With MACE-MPA-0 (machine-learned potential), we obtain for monoclinic LaGd3O6 (Pm) a volume of 15.0 Å³ per atom.
Calculations on orthorhombic HfSnO4 (Cmmm) ((001) in-plane biaxial strain of +3%) with PBE yield a lattice constant a of 7.052 Å, a lattice constant b of 7.104 Å, a lattice constant c of 3.170 Å, a density of 7.554 g/cm³, a mean distance to the nearest neighbour of 2.096 Å and a shortest distance from O to its first shell of neighbours of 2.087 Å.
Calculations on orthorhombic Zr3TiO8 (Amm2) with PBEsol (remark: doubtful: it includes the strain energy of another functional's geometry) yield an energy of formation of -3.36 eV per atom.
With PBEsol, we obtain for monoclinic InGa5N6 (Cm) (uniaxial strain ε = +1% along [100]) a volume of 12.0 Å³ per atom.
Calculations on t-zirconium(IV) oxide (biaxially strained by -3.6% in the (001) plane, cell otherwise fixed) with PBE yield an energy relative to the unstrained cell of 56.31 meV/atom and a mean in-plane stress, positive in tension of -23.33 GPa.
With PBEsol, we obtain for rhombohedral ScGaN2 (R-3m) an energy relative to the P-3m1 order of 10.36 meV/atom.
Calculations on orthorhombic CdZn2O3 (Imm2) ((001) in-plane biaxial strain of +1.5%) with PET-MAD-S 1.6 (machine-learned potential) yield a volume of 13.1 Å³ per atom.
With optB88-vdW, we obtain for monoclinic Sr2HfTiO6 (C2/m) (remark: doubtful) a hole mass (harmonic mean over directions) of 1.785 m_e.
Calculations on zinc-blende SiGe (F-43m) (+2.25% shear strain between [110] and [001]) with PBEsol yield a lowest optical phonon at the zone centre (negative if imaginary) of 402.3 cm⁻¹.
Calculations on rhombohedral PbCdSeTe (R3m) (uniaxial strain ε = +0.8% along [0001]) with r2SCAN (remark: without LO-TO splitting) yield a top optical phonon of 133 cm⁻¹.
Calculations on Al4ZrC4 (P-3m1) (+1% uniaxial strain along [1-100]) with PBE yield a volume of 12.0 Å³ per atom.
With PBE, we obtain for Sc2GaAl3N6 (Cm) (+2% biaxial strain in the (100) plane, other dimensions held) a hole mass (harmonic mean over directions) of 0.350 m_e, an energy relative to the unstrained cell of 12.51 meV/atom and a mean in-plane stress, positive in tension of 9.997 GPa.
Calculations on hexagonal Cd3Al2Pb3C2 (P-6m2) (P = 3 GPa) with PBEsol yield a volume of 21.5 Å³ per atom.
Calculations on orthorhombic Y3InN4 (Cmmm) with PBEsol yield a shear modulus (Hill average) of 105.0 GPa, a Young's modulus (Hill average) of 260.8 GPa, a Poisson's ratio (Hill average) of 0.243, a longitudinal speed of sound in a polycrystal of 6.877 km/s and a transverse speed of sound in a polycrystal of 4.008 km/s.
With PET-OMat-S (machine-learned potential), we obtain for Ba2YCu3O8 (P4/mmm) (-1% biaxial strain in the (001) plane) an energy relative to the unstrained cell of 2.383 meV/atom and a mean in-plane stress, positive in tension of -3.042 GPa.
Calculations on cubic Cs2TlBiBr6 (Fm-3m) (biaxially strained by +1.5% in the (001) plane, cell otherwise fixed) with PBE yield a mean distance to the nearest neighbour of 3.199 Å, a shortest distance from Cs to its first shell of neighbours of 4.309 Å and a longest distance from Cs to its first shell of neighbours of 4.340 Å.
Calculations on L10 PdFe (P4/mmm) with PBEsol yield a bulk modulus of 197 GPa.
In experiments on KSbO3 (R-3), a = 5.361, c = 18.211 Å (diffraction). With r2SCAN, we obtain for rhombohedral potassium metaantimonate (KSbO3) (R-3) a density of 4.506 g/cm³, a mean distance to the nearest neighbour of 2.118 Å, a lattice constant a of 5.396 Å, a lattice constant c of 18.31 Å and a mean distance from the K site to its 6 nearest neighbours of 2.735 Å.
Calculations on orthorhombic CoCuAl (Imma) with EAM (force field) yield a volume of 13.7 Å³ per atom.
Calculations on cubic LiPtIn2 (Fm-3m) with PBE yield a lattice constant a of 6.609 Å, a density of 9.931 g/cm³ and a mean distance to the nearest neighbour of 2.862 Å.
In experiments on unstrained LaPd2Ga3 (P6/mmm), the volume is 18.29 Å³/atom (diffraction). With CHGNet 0.3.0 (machine-learned potential), we obtain for LaPd2Ga3 (P6/mmm) (+2.4% biaxial strain in the (10-10) plane) a volume of 19.0 Å³ per atom.
Calculations on L12 LaPd3 (Pm-3m) ((001) in-plane biaxial strain of -3%) with PET-MAD-S 1.6 (machine-learned potential) yield an energy relative to the unstrained cell of 19.75 meV/atom and a mean in-plane stress, positive in tension of -6.182 GPa.
Calculations on YScN2 (P4/mmm) (-3% uniaxial strain along [100]) with PET-OMat-S (machine-learned potential) yield a volume of 13.0 Å³ per atom.
With MACE-MPA-0 (machine-learned potential), we obtain for PbSn (R-3m) a volume of 29.9 Å³ per atom.